Calculated properties

[r2SCAN+U] BaMo2F8 [Immm]: atomic volume = 14.7 Å³ per atom
[r2SCAN+rVV10] C10H6Cl4O2P2 [P2_1]: atomic volume = 13.7 Å³ per atom [expt.: volume = 14.51 Å³/atom (293 K, diffraction)]
[r2SCAN] ordered Sc2AsTe0.5Se0.5 [P2/m]: atomic volume = 21.8 Å³ per atom
[r2SCAN] Ni2Cu3Au2 intermetallic [C2/m]: atomic volume = 12.9 Å³ per atom
[r2SCAN] VMoNiIr intermetallic [Pmmm]: atomic volume = 13.2 Å³ per atom
[r2SCAN+rVV10] Na2GeBr4 [Pbam]: atomic volume = 27.5 Å³ per atom
[r2SCAN] mercury cadmium oxide (HgCd2O3) [R-3m]: atomic volume = 15.1 Å³ per atom
[r2SCAN] lanthanum iron nitride (La2FeN3) [C2/c]: atomic volume = 15.2 Å³ per atom
[r2SCAN] Ca5AuZn4 intermetallic [P4/mmm]: atomic volume = 24.2 Å³ per atom
[r2SCAN] Ba5Al9 intermetallic [R-3m]: atomic volume = 27.9 Å³ per atom
[r2SCAN] La2CuRhO6 [R-3]: atomic volume = 12.1 Å³ per atom
[r2SCAN+U] thallium neptunium tin chloride (TlNpSn2Cl8) [P-1]: atomic volume = 32.6 Å³ per atom
[r2SCAN+rVV10] potassium cerium protactinium sulfide (K2CePaS4) [P2/m]: atomic volume = 27.1 Å³ per atom
[r2SCAN] barium silicide (BaSi) [Pnma]: atomic volume = 31.3 Å³ per atom [expt.: BaSi (Cmcm): volume = 30.97 Å³/atom (diffraction)]
[r2SCAN] Sc5RuAu4 intermetallic [P4/mmm]: atomic volume = 18.7 Å³ per atom
[r2SCAN] HfAu2Zn [Fm-3m]: atomic volume = 17.5 Å³ per atom
[r2SCAN+rVV10] C22H10Cl6 [P-1]: atomic volume = 12.1 Å³ per atom
[r2SCAN] NdCoAsO [P4/nmm]: atomic volume = 16.6 Å³ per atom
[r2SCAN+rVV10] cesium cerium dysprosium selenide (Cs3CeDy3Se8) [R-3m]: atomic volume = 33.8 Å³ per atom
[r2SCAN] TaMoNi6 intermetallic [Pmm2]: atomic volume = 11.8 Å³ per atom
[r2SCAN] lanthanum iron silicide (LaFeSi2) [P2_1/m]: atomic volume = 18.5 Å³ per atom
[r2SCAN] manganese cobalt rhodium germanide (MnCoRhGe) [F-43m]: atomic volume = 12.8 Å³ per atom
[r2SCAN+rVV10] RhBi3 [Im-3]: atomic volume = 28.1 Å³ per atom
[r2SCAN] Sc5Mg2Co2 intermetallic [Cmce]: atomic volume = 20.9 Å³ per atom